Computed values

Si2Ge3C (Imm2, No. 44), +1.5% shear strain between [010] and [100] by hybrid DFT (HSE06) (remark: doubtful) → calculated smallest direct gap 0.638 eV
Pb4CdS3Se2 (I4mm, No. 107), +2.25% biaxial strain in the (110) plane by HISS → lowest optical phonon at the zone centre (negative if imaginary) -79.41 cm⁻¹
Sn7STe6 (R-3m) by CAM-B3LYP → calculated band gap 2.16 eV
NiCu2Zn (Fm-3m) by WC → formation energy -0.06 eV/atom
CaLa2PtO (P4/mmm, No. 123) by DFT (r2SCAN) → resistivity times mean free path, ρλ (along c) 11.36 10⁻¹⁶ Ω m²
silver indium telluride (P-4m2, No. 115) by PET-MAD-S 1.6 (machine-learned potential) → volume 34.0 Å³/atom [lab value: AgInTe2 (I-42d): volume = 33.02 Å³/atom (diffraction)]
Zn4SeS2Te (Cm, No. 8) by DFT (r2SCAN) (remark: doubtful) → static dielectric constant 9.5
CuNiAgIn2 (Cm, No. 8) by hybrid DFT (HSE06) → density of states within about 0.4 eV of the Fermi level 0.351 states/eV per atom
Mg2CdZnO4 (P-4m2, No. 115) by vdW-DF3-opt2 → volume 13.0 Å³/atom
MgZnO2 (P6_3mc, No. 186), at 9 GPa by DFT (r2SCAN) → lattice constant a 3.178 Å, lattice constant c 10.22 Å, density 4.519 g/cm³, mean distance to the nearest neighbour 1.932 Å, shortest distance from O to its first shell of neighbours 1.925 Å, longest distance from O to its first shell of neighbours 1.949 Å
Ag5InF8 (I-4, No. 82) by DFT (r2SCAN) (remark: without LO-TO splitting) → highest zone-center phonon 419 cm-1
Cd2SeO (P-4m2, No. 115) by M06-SX → calculated band gap 0.46 eV
diphosphorus trisulfide (P-1, No. 2) by OFR2 → hole mass (harmonic mean over directions) 1.158 m_e
Ta2Se (P4/nmm, No. 129) by r2SCAN+SOC → density of states within about 0.4 eV of the Fermi level 0.498 states/eV per atom
Sn4C3Ge (I-42m, No. 121) by PET-MAD-S 1.6 (machine-learned potential) → elastic constant C44 74.98 GPa, Poisson's ratio (Hill average) 0.265, Vickers hardness (empirical estimate) 8.393 GPa, longitudinal speed of sound in a polycrystal 5.186 km/s, transverse speed of sound in a polycrystal 2.931 km/s, elastic Debye temperature 365.5 K
SnSb3 (Pmm2, No. 25) by BEEF-vdW → volume 32.5 Å³/atom
MgTi (Cmme, No. 67) by DFT (PBEsol) → formation energy 0.03 eV/atom
BiSbTe5 (Cm, No. 8) by r2SCAN+D3(BJ) → bulk modulus 11 GPa
lutetium tantalate (C2/m, No. 12) by DFT (r2SCAN) → formation energy -3.46 eV/atom
delafossite PtCoO2 by DFT (PBEsol) → volume 10.1 Å³/atom
BaSrFe2C6 (Fm-3m, No. 225), on the lattice of BaSrFe2O6 by DFT (r2SCAN) → density of states within about 0.2 eV of the Fermi level 0.623 states/eV per atom, spin polarisation near the Fermi level 68.65 %, largest spin moment on one atom 1.426 μB
ZnTl2 (I4/mcm, No. 140) by DFT (r2SCAN) (remark: doubtful: it relaxed to a cell whose proportions differ from the given one's by over 8%) → density of states within about 0.2 eV of the Fermi level 0.371 states/eV per atom
MgTe (R-3m), +2% uniaxial strain along [11-20] by r2SCAN+D3(BJ) → volume 33.0 Å³/atom [lab value: unstrained MgTe (P63mc): volume = 33.00 Å³/atom (diffraction)]
tantalum hemicarbide (P-31m, No. 162) by LAK → volume 14.1 Å³/atom [lab value: Ta2C (P-3m1): volume = 13.77 Å³/atom (293 K, diffraction)]
hexagonal close-packed titanium, +1% uniaxial strain along [11-20], other dimensions held by DFT (r2SCAN) → density of states within about 0.2 eV of the Fermi level 0.946 states/eV per atom, mean Fermi velocity 3.088 10⁵ m/s, energy relative to the unstrained cell 1.073 meV/atom, uniaxial stress, positive in tension 1.871 GPa
RbScTe2 (R-3m), +1% uniaxial strain along [1-100] by DFT (PBEsol) (remark: doubtful) → mean electronic relative permittivity 8.339, long-wavelength refractive index (mean over directions) 2.888
Sc2SbS (R3m, No. 160) by PET-MAD-S 1.6 (machine-learned potential) → bulk modulus 72 GPa
VWS2Te2 (P-6m2, No. 187) by hybrid DFT (HSE06) → magnetic moment 0.18 μB/atom
RbTl2NbSe4 (I-42m) by r2SCAN+rVV10 → volume 31.8 Å³/atom
MgAgCl3 (R-3, No. 148), +1.5% biaxial strain in the (0001) plane by DFT (PBEsol) → volume 21.7 Å³/atom
TiVS2Te2 (P-6m2, No. 187), on the lattice of TiMoS2Te2 by DFT-LDA → magnetic moment 0.12 μB/atom
SnSb2Te4 (R-3m, No. 166) by r2SCAN+rVV10 (remark: without LO-TO splitting) → highest zone-center phonon 166 cm-1 [lab value: highest zone-centre phonon = 160.9 cm⁻¹ (Raman scattering)]